First-principles data

spinel cadmium aluminum sulfide (Fd$\bar{3}$m, cubic) by r²SCAN -> volume 20 Å³ per atom [experiment: CdAl2S4 (I-4): volume = 22.82 Å³/atom (diffraction)]
Sr$_4$NaN$_2$I$_3$ (R$\bar{3}$m, rhombohedral) by r²SCAN -> volume 28 Å³ per atom
GaFe$_2$O$_4$ (Imma, orthorhombic) by r²SCAN+U -> largest atomic moment 3.99 μB, magnetisation 0.00 T, lead of parallel spins over the best other order -5 meV per magnetic atom [experiment: GaFe2O4 (spinel, Fd-3m): saturation moment per atom = 0.667 μB (slowly cooled)]
Fe$_3$TlTe$_3$ (P6$_3$/m, hexagonal) by GGA-PBE -> density 7.59 g/cm³, energy above competing phases 32 meV/atom, cohesive energy 3.55 eV/atom, states at Fermi level 0.53 per eV per atom
CoMgSi (Imma, orthorhombic) by r²SCAN -> volume 13 Å³ per atom
Cd$_2$AgTlS$_4$ (I$\bar{4}$, tetragonal) by r²SCAN+rVV10 -> net magnetic moment 0.0 μB per atom
K$_6$AsI$_3$ (R3, rhombohedral) by GGA-PBE -> calculated least direct gap 0.51 eV
MoTlCl$_6$ (Cm, monoclinic) by HSE -> net magnetic moment 0.0 μB per atom
Cr$_2$Ag$_7$F$_9$ (P3, trigonal) by r²SCAN -> volume 15 Å³ per atom
Pb$_2$Mg$_6$Si (Immm, orthorhombic) by HSE -> calculated least direct gap 0.36 eV
AlB$_2$O$_4$F (Cm, monoclinic) by r²SCAN -> density 3.20 g/cm³, energy above competing phases 108 meV/atom, cohesive energy 6.37 eV/atom
Cd$_2$PtCaBa$_4$ (Fmmm, orthorhombic) by r²SCAN -> density 5.22 g/cm³, energy above competing phases 65 meV/atom, cohesive energy 2.66 eV/atom, states at Fermi level 0.78 per eV per atom
Ag$_3$CsSe$_2$ (C2/m, monoclinic) by r²SCAN+rVV10 -> calculated band gap 0.5 eV
Tl$_5$Ho$_3$ (Cmcm, orthorhombic) by GGA-PBE -> density 11.67 g/cm³, energy above competing phases -11 meV/atom, states at Fermi level 0.57 per eV per atom
lanthanum mononitride (Pmmn, orthorhombic) by r²SCAN+rVV10 -> calculated least direct gap 0.24 eV
copper(II) hexafluorotitanate (P4/mmm, tetragonal) by r²SCAN -> formation energy -2.8 eV per atom
HgNa$_2$O$_2$ (I4/mmm, tetragonal) by HSE -> calculated band gap 3.0 eV
AgPd2Br5 (Fdd2), no spin by r²SCAN+rVV10 -> calculated least direct gap 0.86 eV
Ni$_3$CrB$_4$ (Pmm2, orthorhombic) by r²SCAN -> formation energy -0.3 eV per atom
MoSc$_2$B$_6$ (R$\bar{3}$m, rhombohedral) by r²SCAN -> density 4.97 g/cm³, cohesive energy 6.53 eV/atom, states at Fermi level 0.073 per eV per atom
LiGaSnS4 (I-4) by HSEsol -> net magnetic moment 0.0 μB per atom
GeSi2O6 (I-42d) by GGA-PBE -> density 2.64 g/cm³, energy above competing phases 14 meV/atom, cohesive energy 5.88 eV/atom
ZnNH (Cc) by G0W0 with the Wannier-Mott model (from r²SCAN) -> energy of the lowest direct exciton by G0W0 and the Bethe-Salpeter equation 2.41 eV
TaHfO$_3$N (Pc, monoclinic) by HSE -> formation energy -2.7 eV per atom
Al$_2$Zn$_2$La (I4/mmm, tetragonal) by GGA-PBE -> formation energy -0.5 eV per atom
Nb$_3$KO$_4$F$_2$ (Cm, monoclinic), spin-restricted by r²SCAN -> density 4.53 g/cm³, cohesive energy 5.97 eV/atom
HgTl$_2$CsCl$_5$ (I4/mcm, tetragonal) by GGA-PBE -> density 5.04 g/cm³, energy above competing phases 10 meV/atom, cohesive energy 2.49 eV/atom
CoCaN (P4/mmm, tetragonal), transition: Néel by r²SCAN linear response, mean field -> mean-field Néel temperature by linear response 1349 K
thallium tetrathiophosphate (P$\bar{4}$2$_1$c, tetragonal) by r²SCAN+rVV10 -> volume 27 Å³ per atom [experiment: Tl3PS4 (Pnma): volume = 26.53 Å³/atom (diffraction)]
MgEuF$_4$ (Cmc2$_1$, orthorhombic) by r²SCAN+rVV10 (remark: the magnetic order is undecided) -> net magnetic moment 1.2 μB per atom
Cu$_3$Gd$_3$Sb$_4$ (I$\bar{4}$3d, cubic) by r²SCAN+rVV10 -> net magnetic moment 0.7 μB per atom
RbMgPO4·6H2O (Pmn21) by r²SCAN+rVV10 -> volume 9 Å³ per atom [experiment: volume = 9.68 Å³/atom (293 K, diffraction)]